formula & symmetry & system & method & remark & result & measured \\
\hline
Pd$_{2}$Au$_{2}$Bi(1 0 0) slab & P4/mbm & d$_{slab}$ = 3.6 Å & HSE06 & doubtful & density of states within about 0.2 eV of the Fermi level 0.374 states/eV per atom & - \\
V$_{5}$Cr$_{3}$(1 1 0) slab & P4/mmm & d$_{slab}$ = 10.2 Å & HSE06 & - & work function 4.9 eV & - \\
YFeB & P4/nmm & - & PBEsol+DMFT & - & largest lasting moment of a d shell in the paramagnet 0.446 μB; largest instantaneous moment of a d shell 1.766 μB; mass enhancement of the quasiparticles 1.334 & - \\
IrAgBi$_{2}$O$_{8}$ & P2/m & Te on the Bi site, 1 in every 4 substituted & optB88-vdW & - & density of states within about 0.4 eV of the Fermi level 0.427 states/eV per atom & - \\
Hf$_{3}$Si$_{2}$ & P4/mbm & - & r²SCAN+rVV10 & - & density of states within about 0.4 eV of the Fermi level 0.613 states/eV per atom & - \\
SrH$_{2}$O$_{2}$ & Pnma & K on the Sr site, 1 in every 8 substituted & HISS & - & calculated widest gap near the Fermi level 5.838 eV; calculated gap between filled and empty levels 0.553 eV; net spin moment of the cell 1 μB; largest spin moment on one atom 0.214 μB & - \\
zinc-blende BeTe & - & - & r²SCAN & - & shear modulus (Hill average) 42.69 GPa; Young's modulus (Hill average) 103.3 GPa; elastic constant C11 101.3 GPa; elastic constant C12 38.29 GPa; elastic constant C44 52.32 GPa; Poisson's ratio (Hill average) 0.210 & BeTe (F-43m): C11 89 GPa (film, Raman frequencies of folded acoustic phonons) \\
Nb$_{4}$VMn$_{5}$(1 0 1) slab & P4/mmm & d$_{slab}$ = 8.8 Å & r²SCAN+rVV10 & - & work function 3.8 eV & - \\
Y$_{3}$Zn$_{2}$Al$_{3}$ & Cmcm & neutral Al-on-Y antisite (next to 5 Al, 6 Y and 4 Zn), 48-atom host supercell & GGA-PBEsol & - & density of states within about 0.4 eV of the Fermi level 0.637 states/eV per atom & - \\
TiNi2Cu & Pmmn & Nb substituting for Ti, 1 in 8 & r²SCAN+SOC & - & density of states within about 0.4 eV of the Fermi level 0.522 states/eV per atom & - \\
PtTe2 & P-3m1 & - & AM05 & - & density of states within about 0.4 eV of the Fermi level 0.389 states/eV per atom & - \\
Y$_{6}$GaAs$_{2}$(10-10) slab & P-62m & d$_{slab}$ = 13.6 Å & r²SCAN+SOC & - & density of states within about 0.2 eV of the Fermi level 1.042 states/eV per atom & - \\
WCo$_{8}$ & I4/mmm & - & GGA-PBEsol & - & density of states within about 0.2 eV of the Fermi level 1.218 states/eV per atom; spin polarisation near the Fermi level -53.55 %; shear modulus (Hill average) 125.9 GPa; Young's modulus (Hill average) 324.6 GPa; elastic constant C11 456.9 GPa; elastic constant C12 100.1 GPa & - \\
InGa$_{3}$Se$_{2}$S$_{2}$ & P-3m1 & neutral In vacancy, relative to the pure elements, supercell of 48 atoms & rVV10 & - & formation energy 2.3 eV & - \\
Fe$_{8}$Co$_{2}$Si(1 0 0) slab & C2/m & d$_{slab}$ = 20.6 Å & r²SCAN & doubtful: it includes the strain energy of another functional's geometry & surface energy 2.8 J/m² & - \\
Li2ZnSiS4 & I-4 & (100) surface, 13.8 Å film & HSE06 & - & electron affinity 3.0 eV & - \\